Computed values

Formula  Space group  System  Functional  Result  experiment
Te  P3121  at 0.5 GPa  DFT-PBEsol  G_Hill 25.12 GPa; Hill Young's modulus E_H 62.44 GPa; c11 59.56 GPa; c12 15.02 GPa; c13 37.30 GPa; c33 94.03 GPa  Te (P3121) at ambient pressure: shear modulus 16.7 GPa (polycrystal, 298 K), Young's modulus 41 GPa, C11 33 GPa (single crystal), C13 24.5 GPa (single crystal), C33 71.7 GPa (single crystal); Te (P3221) at ambient pressure: C12 8 GPa
Al2Ga3N3P2  R3m  -  PET-OMAD-S (machine-learned potential)  average volume per atom 14.3 Å³/atom  -
GaAl3N2Bi2  Cmm2  -  DFT-r2SCAN  volumetric mass density 6.216 g/cc; average nearest-neighbor distance 2.192 Å; cell parameter a 6.356 Å; b 8.379 Å; unit-cell parameter c 5.986 Å; mean Bi-site bond distance (CN = 5) 2.930 Å  -
Pd2Cl5F3  Cm  -1.2% biaxial strain in the (001) plane  DFT-PBEsol  average volume per atom 18.5 Å³/atom  -